Calculated properties

| crystal | space group | lab value | theory | volume per atom [Å^3/atom] |
|---|---|---|---|---|
| V4CoGaC2 | P-6m2 | - | r²SCAN | 11.3 |
| Cr3Ir5 | Amm2, No. 38 | - | r²SCAN | 13.7 |
| Cs2Ag2CaCl6 | C2/m, No. 12 | - | r2SCAN+rVV10 | 30.4 |
| ZrCo4Ni | F-43m, No. 216 | - | r²SCAN | 12.6 |
| AcN2 | C2/c, No. 15 | - | r²SCAN | 16.1 |
| ScZr3Ni2 | Pmc21, No. 26 | - | r²SCAN | 19.2 |
| AgMnO2 | Cmcm, No. 63 | - | r2SCAN+U | 12.6 |
| C12H26Br2N2O2 | P-1, No. 2 | volume = 9.04 Å³/atom (173 K, diffraction) | r2SCAN+rVV10 | 8.6 |
| cubic perovskite BaTiO3 | - | volume = 13.61 Å³/atom (diffraction) | r²SCAN | 12.7 |
| C4H9Br2NO2Pb2 | P-1, No. 2 | volume = 13.11 Å³/atom (133 K, diffraction) | r2SCAN+rVV10 | 12.9 |
| LaPt4In4 | P63/mmc, No. 194 | - | r²SCAN | 21.0 |
| HfTi3Bi3 | R-3, No. 148 | - | r²SCAN | 24.2 |
| Ge2ON2 | Imm2, No. 44 | Ge2ON2 (Cmc21): volume = 13.68 Å³/atom (diffraction) | r²SCAN | 13.8 |
| HfPdP | P-62m, No. 189 | - | r²SCAN | 15.7 |
| CaFeAmO4 | Cmc21, No. 36 | - | r2SCAN+U | 12.8 |
| KCu2VBr8 | P-1, No. 2 | - | r2SCAN+rVV10 | 28.1 |
| TbMn2Ge2 | I4/mmm, No. 139 | - | r²SCAN | 18.1 |
| C5H9NO6P2S | P-1, No. 2 | volume = 9.87 Å³/atom (193 K, diffraction) | r2SCAN+rVV10 | 9.6 |
| Fe2Al | Immm, No. 71 | - | r²SCAN | 12.4 |
| Sr3Ca4Ag4 | Immm, No. 71 | - | r²SCAN | 33.1 |
| Mg2SiS4 | I-42m, No. 121 | - | r²SCAN | 23.4 |
| Cu5Al4 | I4/mmm | - | r²SCAN | 12.9 |
| SrCu5P2 | Immm, No. 71 | - | r²SCAN | 15.0 |
| TiVPtZn | F-43m, No. 216 | - | r²SCAN | 14.7 |
| skutterudite Sn3Ir2S3 | - | - | r²SCAN | 21.0 |
| BaTaF7 | P21/c, No. 14 | - | r²SCAN | 16.8 |
| Sr4Rh | Cmce, No. 64 | - | r2SCAN+rVV10 | 43.9 |
| C17H14S | P-1, No. 2 | - | r2SCAN+rVV10 | 9.3 |
| Y2Cu2In | P4/mbm, No. 127 | - | r²SCAN | 21.1 |
| Nb6MnAl | Pm-3, No. 200 | - | r²SCAN | 17.3 |
| Ca2Cu4GeSi3 | P-4m2, No. 115 | - | r²SCAN | 16.3 |
| ScNbN2 | P63/mmc, No. 194 | - | r²SCAN | 10.8 |